DFT results

* Zr3Ag3Cu2 (space group P-62m, hexagonal): r²SCAN elastic constant C33 126.4 GPa, elastic constant C44 36.34 GPa, Poisson's ratio (Hill average) 0.371, longitudinal speed of sound in a polycrystal 4.404 km/s, transverse speed of sound in a polycrystal 1.991 km/s, elastic Debye temperature 254.1 K
* CaMg2Al2N4 (space group Cm, monoclinic): PET-MAD-S 1.6 (machine-learned potential) bulk modulus 132 GPa
* HfFeS2 (space group P-31m, trigonal): r²SCAN (remark: not the ground state) net magnetic moment 0.61 μB per atom
* BaPbWO6 (space group P312, trigonal): PBEsol lowest optical phonon at the zone centre (negative if imaginary) 28.71 cm⁻¹, mean electronic relative permittivity 5.073, long-wavelength refractive index (mean over directions) 2.252
* BaSrZn2SiGe (space group P3m1, trigonal): vdW-DF2 formation energy -0.52 eV per atom
* sodium iodate (space group R3m, rhombohedral): LDA formation energy -1.16 eV per atom [measured: NaIO3 (Pnma): formation enthalpy -481.8 kJ/mol (298.15 K, National Bureau of Standards evaluation of thermochemical measurements)]
* reidite-type hafnium(IV) silicate, biaxial ε∥ = -1.2%, (110) plane: r²SCAN lowest optical phonon at the zone centre (negative if imaginary) 152.2 cm⁻¹, mean electronic relative permittivity 4.023, long-wavelength refractive index (mean over directions) 2.006 [measured: unstrained HfSiO4 (phase not stated): electronic permittivity 3.8]
* YInOSe2 (space group P4/nmm, tetragonal): HISS+SOC volume 21.0 Å³ per atom